Calculated properties

Within HSE, Ga2MgSe4 (I-42m) is found to have a theoretical smallest direct gap of 2.199 eV. When Ga2MgSe4 (defect chalcopyrite-like, tetragonal, I-4) is measured, the band gap is 2.96 eV (powder, 300 K, UV-Vis-NIR diffuse reflectance).
Within HSE, RuP4 (C2221) is found to have a theoretical smallest direct gap of 1.954 eV. When RuP4 (r, CdP4 type, P21/c) is measured, the band gap is 0.38 eV (powder, 300 to 500 K, thermal gap, twice the resistivity activation energy, resistivity vs temperature).
Within GGA-PBEsol, GaInCu2Te4 (I-4) ((110)-plane biaxial strain: +0.75%) (remark: doubtful: the gap is so narrow that the bands may be crossed or inverted) is found to have a theoretical smallest direct gap of 0.121 eV. Experiment gives GaInCu2Te4 (alloy, I-42d) a band gap of 1.27 eV (film, optical absorption).
HgGa4P4Te (R3m) (-2.4% biaxial strain in the (0001) plane) was studied in HSE (remark: doubtful), where its theoretical smallest direct gap equals 0.331 eV.
Within optB86b-vdW, Ba4N2FI (R-3m) is found to have a theoretical smallest direct gap of 1.024 eV.
NaBC (P63/mmc) was studied in SCAN, where its theoretical smallest direct gap equals 1.340 eV.
PtS2 (P63mc) was studied in r2SCAN+D3(BJ), where its theoretical smallest direct gap equals 1.260 eV.
arsenopyrite FeAsS (under 3 GPa pressure) was studied in r²SCAN, where its theoretical smallest direct gap equals 1.018 eV. When FeAsS (P21/c) at ambient pressure is measured, the band gap is 0.78 eV.
Within SCAN, Mg2Ge2P3Sb (C2) is found to have a theoretical smallest direct gap of 1.271 eV.
Ga2IBr (C2/m) was studied in HISS+SOC, where its theoretical smallest direct gap equals 1.284 eV.
BiTlTe2 (R3m) was studied in RS-DDH+SOC, where its theoretical smallest direct gap equals 0.228 eV.
Within HSE, CsHS (P21/m) is found to have a theoretical smallest direct gap of 4.255 eV.
Within GGA-PBEsol, CdLiSeI (R3m) is found to have a theoretical smallest direct gap of 1.327 eV.
Within HSE, HgCd3S2Te2 (P3m1) is found to have a theoretical smallest direct gap of 0.231 eV.
Within HSE, SnZrTiSe6 (R3) is found to have a theoretical smallest direct gap of 1.041 eV.
Within PBE0, SnSi7 (P-4m2) (+2.4% biaxial strain parallel to (001), zero out-of-plane strain) is found to have a theoretical smallest direct gap of 1.678 eV.
Within HSE, RhAgRb2H6 (P-3m1) ((0001)-plane biaxial strain: -4.5%) is found to have a theoretical smallest direct gap of 3.435 eV.
Rb2NbO3F (I4mm) was studied in HSE, where its theoretical smallest direct gap equals 3.881 eV.
Within PBEsol+D3(BJ), Cu2BeBr4 (I-42m) is found to have a theoretical smallest direct gap of 1.742 eV.
Within HSEsol, Cd3MgSeTe3 (P3m1) (uniaxial [11-20] strain of +0.75%) is found to have a theoretical smallest direct gap of 1.344 eV, an energy relative to the unstrained cell of 0.235 meV/atom and a uniaxial stress, positive in tension of 0.308 GPa.
Within HSEsol, CdSnTe2 (P3m1) ((0001)-plane biaxial strain: +1.5%) is found to have a theoretical smallest direct gap of 0.339 eV.
Within AM05+U, Ti2Mg2SrO7 (Imm2) (under 12 GPa pressure) (remark: doubtful) is found to have a theoretical smallest direct gap of 2.803 eV.
SbP3O4F4 (P1) was studied in r2SCAN+D3(BJ), where its theoretical smallest direct gap equals 3.610 eV.
MoN2 (P63/mmc) (under 10 GPa pressure) was studied in BLYP, where its theoretical smallest direct gap equals 1.312 eV.